compound; space group; case; method; result; experiment
HZO (HfZrO₄); #7; biaxially strained by -0.8% in the (001) plane; PBEsol; "lattice constant a 5.015 Å; lattice constant b 4.993 Å; lattice constant c 5.272 Å; density 8.394 g/cm³; mean distance to the nearest neighbour 2.055 Å; shortest distance from Zr to its first shell of neighbours 2.024 Å"; -
Fe5Co3Pt2; P4/mmm; -2% biaxial strain in the (001) plane; PBEsol; "lattice constant a 2.675 Å; lattice constant c 16.48 Å; density 11.91 g/cm³; mean distance to the nearest neighbour 2.482 Å; shortest distance from Fe to its first shell of neighbours 2.378 Å; longest distance from Fe to its first shell of neighbours 3.017 Å"; -
LaCoO3; Imma; -; PBE; "lattice constant a 5.407 Å; lattice constant b 7.693 Å; lattice constant c 5.499 Å; density 7.140 g/cm³; mean distance to the nearest neighbour 2.042 Å; shortest distance from La to its first shell of neighbours 2.405 Å"; LaCoO3 (perovskite, R-3c): density = 7.3 g/cm³ (from unit-cell volume)
BiInSb2Te6; Cm; -; PBE+D3(BJ); "lattice constant a 20.09 Å; lattice constant b 4.310 Å; lattice constant c 7.384 Å; density 6.984 g/cm³; mean distance to the nearest neighbour 3.004 Å; β of the conventional cell 97.51 °"; -
Au₄In₇Sb; #38; under uniaxial strain of -3% in the [010] direction; PBEsol; "lattice constant a 4.685 Å; lattice constant b 9.045 Å; lattice constant c 13.28 Å; density 10.12 g/cm³; mean distance to the nearest neighbour 2.807 Å; shortest distance from Sb to its first shell of neighbours 2.826 Å"; -
Mo₄S₅SeTe₂; #156; at 2 gigapascals; PBE+D3(BJ); "lattice constant a 3.226 Å; lattice constant c 24.48 Å; density 6.607 g/cm³; mean distance to the nearest neighbour 2.460 Å; shortest distance from Se to its first shell of neighbours 2.520 Å; longest distance from Se to its first shell of neighbours 2.520 Å"; -
In2PAs; R3m; +2.4% biaxial strain in the (0001) plane; PBE; "lattice constant a 4.397 Å; lattice constant c 20.78 Å; density 4.805 g/cm³; mean distance to the nearest neighbour 2.628 Å; shortest distance from In to its first shell of neighbours 2.589 Å; longest distance from In to its first shell of neighbours 2.687 Å"; -
InGaAl₃As₅; #160; biaxially strained by +1.5% in the (0001) plane; PBE; "lattice constant a 4.178 Å; lattice constant c 50.12 Å; density 4.209 g/cm³; mean distance to the nearest neighbour 2.501 Å; shortest distance from Al to its first shell of neighbours 2.482 Å; longest distance from Al to its first shell of neighbours 2.534 Å"; -
InAlBi₂; #166; under uniaxial strain of +3% in the [0001] direction; PBE; "lattice constant a 4.204 Å; lattice constant c 22.96 Å; density 7.933 g/cm³; mean distance to the nearest neighbour 3.024 Å; shortest distance from Al to its first shell of neighbours 2.951 Å; longest distance from Al to its first shell of neighbours 2.951 Å"; -
defect chalcopyrite zinc thiogallate; #82; -; r2SCAN; "lattice constant a 5.307 Å; lattice constant c 10.39 Å; density 3.781 g/cm³; mean distance to the nearest neighbour 2.292 Å; shortest distance from Ga to its first shell of neighbours 2.284 Å; longest distance from Ga to its first shell of neighbours 2.288 Å"; a = 5.274, c = 10.44 Å (defect chalcopyrite, 298 K, structure uncertain), density = 3.8 g/cm³ (thiogallate)
Y₃In₃AlGaN₈; #8; -; LDA; "lattice constant a 21.06 Å; lattice constant b 3.256 Å; lattice constant c 5.652 Å; density 7.058 g/cm³; mean distance to the nearest neighbour 2.225 Å; β of the conventional cell 95.33 °"; -
Ta4NbN5; Amm2; -2% biaxial strain in the (001) plane; PBEsol; "lattice constant a 2.810 Å; lattice constant b 2.867 Å; lattice constant c 25.64 Å; density 14.26 g/cm³; mean distance to the nearest neighbour 2.185 Å; shortest distance from Nb to its first shell of neighbours 2.190 Å"; -
MgZnO₂; #156; -; PBEsol; "lattice constant a 3.267 Å; lattice constant c 5.130 Å; density 4.261 g/cm³; mean distance to the nearest neighbour 1.973 Å"; -
In₃GaSe₃S; #156; biaxially strained by +0.75% in the (0001) plane; PBE+D3(BJ); "lattice constant a 3.955 Å; lattice constant c 16.37 Å; density 5.116 g/cm³; mean distance to the nearest neighbour 2.593 Å; shortest distance from S to its first shell of neighbours 2.551 Å; longest distance from S to its first shell of neighbours 2.551 Å"; -
LaBiGa₂O₆; #123; -; PBE; "lattice constant a 3.911 Å; lattice constant c 7.810 Å; density 8.109 g/cm³; mean distance to the nearest neighbour 2.114 Å; shortest distance from Bi to its first shell of neighbours 2.765 Å; longest distance from Bi to its first shell of neighbours 2.769 Å"; -
Sn₅CuO₆; #99; at 4 gigapascals; r²SCAN+D3(BJ); "lattice constant a 3.761 Å; lattice constant c 12.94 Å; density 6.830 g/cm³; mean distance to the nearest neighbour 2.131 Å; mean distance from the Cu site to its 4 nearest neighbours 1.923 Å"; -
chalcopyrite silver indium selenide; -; at 1.5 gigapascals; PBEsol; "lattice constant a 6.012 Å; lattice constant c 11.76 Å; density 5.948 g/cm³; mean distance to the nearest neighbour 2.583 Å; shortest distance from Ag to its first shell of neighbours 2.581 Å; longest distance from Ag to its first shell of neighbours 2.581 Å"; AgInSe2 (chalcopyrite, I-42d) at ambient pressure: a = 6.102, c = 11.69 Å (298 K), density = 5.81 g/cm³ (X-ray)
CrSi2; P6422; +1.2% uniaxial strain along [0001]; r2SCAN; "lattice constant a 4.355 Å; lattice constant c 6.392 Å; density 5.132 g/cm³; mean distance to the nearest neighbour 2.473 Å; shortest distance from Si to its first shell of neighbours 2.472 Å; longest distance from Si to its first shell of neighbours 2.519 Å"; unstrained CrSi2 (C40, P6222): a = 4.42, c = 6.35 Å, density = 4.91 g/cm³
Co₄HfZrSi₄; #12; biaxially strained by +1% in the (100) plane; PBE; "lattice constant a 10.28 Å; lattice constant b 3.772 Å; lattice constant c 7.545 Å; density 7.541 g/cm³; mean distance to the nearest neighbour 2.376 Å; shortest distance from Si to its first shell of neighbours 2.241 Å"; -
Y3Sc4GaN8; Pmmm; +1% uniaxial strain along [100]; PBEsol; "lattice constant a 3.297 Å; lattice constant b 6.486 Å; lattice constant c 9.196 Å; density 5.306 g/cm³; mean distance to the nearest neighbour 2.257 Å; shortest distance from N to its first shell of neighbours 2.214 Å"; -
rubidium tungstate (Rb₂WO₄); #12; biaxially strained by +2.25% in the (001) plane; PBEsol; "lattice constant a 13.05 Å; lattice constant b 6.390 Å; lattice constant c 7.810 Å; density 4.789 g/cm³; mean distance to the nearest neighbour 2.073 Å; shortest distance from O to its first shell of neighbours 1.785 Å"; Rb2WO4 (C2/m): a = 12.841, b = 6.285, c = 7.854 Å (powder, diffraction cell quoted from ICSD 24905, on the paper's own axes)
wurtzite GaN; P63mc; -; PBE; "lattice constant a 3.219 Å; lattice constant c 5.244 Å; density 5.909 g/cm³; mean distance to the nearest neighbour 1.968 Å"; a = 3.189, c = 5.185 Å (300 K), density = 6.15 g/cm³ (wurtzite)
Pt₂TeSe₃; #10; biaxially strained by +1% in the (001) plane; r²SCAN+D3(BJ); "lattice constant a 6.669 Å; lattice constant b 3.853 Å; lattice constant c 10.18 Å; density 9.583 g/cm³; mean distance to the nearest neighbour 2.553 Å; shortest distance from Pt to its first shell of neighbours 2.515 Å"; -
Zn₂HfSnN₄; #7; -; PBE; "lattice constant a 5.493 Å; lattice constant b 6.790 Å; lattice constant c 5.934 Å; density 7.263 g/cm³; mean distance to the nearest neighbour 2.069 Å; β of the conventional cell 90.20 °"; -